First-principles data

* monoclinic ordered GeS₀.₅Se₀.₅ [#11], free-standing 2D crystal, thickness of 2 layers: HSE06@PBE ionization potential 5.08 eV [expt.: GeS0.5Se0.5 (alloy, Pnma): ionisation energy 5.6 eV (XPS)]
* orthorhombic YAlO₃ [#74]: SevenNet-l3i5+D3(BJ) (machine-learned potential) volume 10.2 Å³/atom [expt.: YAlO3 (P63/mmc): volume 12.34 Å³/atom (diffraction)]
* tetragonal Ta₂Se₈I [#97]: MACE-MPA-0 (machine-learned potential) volume 28.9 Å³/atom
* monoclinic LaTaO₄(001) [#12], 14.2 Å thick film: DFT (PBE) electron affinity 2.47 eV